[PET-OMat-S (machine-learned potential)] Ga2PAs (Cm), (010) in-plane biaxial strain of +2%: energy relative to the unstrained cell = 7.936 meV/atom, mean in-plane stress, positive in tension = 2.799 GPa
[M08-SO] GaInS3 (P6_1), at a pressure of 1.5 GPa: calculated smallest direct gap = 5.227 eV [experimental value: GaInS3 (P61) at ambient pressure: band gap = 2.73 eV (imaging spectroscopic ellipsometry)]
[DFT-r2SCAN] SnMnAgSe4 (Imma): net moment = 0.56 μB per atom
[MACE-MPA-0 (machine-learned potential)] SnMg2S4 (Fd-3m): energy of formation = -0.95 eV per atom
[SevenNet-l3i5 (machine-learned potential)] AgCaSrN (Cmcm): energy of formation = -0.59 eV per atom
[DFT-r2SCAN] MgRbAs (P4/nmm): mean electron mass = 0.16 electron masses
[LAK] CaSe (R-3m): calculated band gap = 2.90 eV [experimental value: CaSe (Fm-3m): band gap = 3.85 eV]
[rev-vdW-DF2] HfZrSeO5 (Pm): volume = 13.4 Å³ per atom
[DFT-r2SCAN] SnFe4Hf3 (R-3m): volume = 15.0 Å³ per atom
[DFT-r2SCAN] Ca3N2 (P-3m1): calculated smallest direct gap = 2.580 eV [experimental value: Ca3N2 (α, anti-bixbyite, Ia-3): band gap = 1.55 eV]
[EAM (force field)] PtPdCu3 (Imm2): bulk modulus = 134 GPa
[PBEsol+DMFT] Ni3Ag2In (C2), at 20 GPa: largest lasting moment of a d shell in the paramagnet = 0.166 μB, largest instantaneous moment of a d shell = 0.971 μB, mass enhancement of the quasiparticles = 1.636
[DFT-PBEsol] In4AsSb3 (I-42m): elastic constant C44 = 28.38 GPa, Poisson's ratio (Hill average) = 0.295, Vickers hardness (empirical estimate) = 3.266 GPa, longitudinal speed of sound in a polycrystal = 3.625 km/s, transverse speed of sound in a polycrystal = 1.954 km/s, elastic Debye temperature = 202.6 K
[PET-OMat-S (machine-learned potential)] NpGa3 (P4/mmm), +0.75% uniaxial strain along [110] (remark: not the ground state): energy relative to the unstrained cell = 0.371 meV/atom, uniaxial stress, positive in tension = 0.824 GPa
[LMBJ] AgBC4P4 (P-43m): hole mass (harmonic mean over directions) = 2.646 m_e
[DFT-PBEsol] Ni7Zr (P-6m2): transverse speed of sound in a polycrystal = 2.749 km/s, elastic Debye temperature = 407.3 K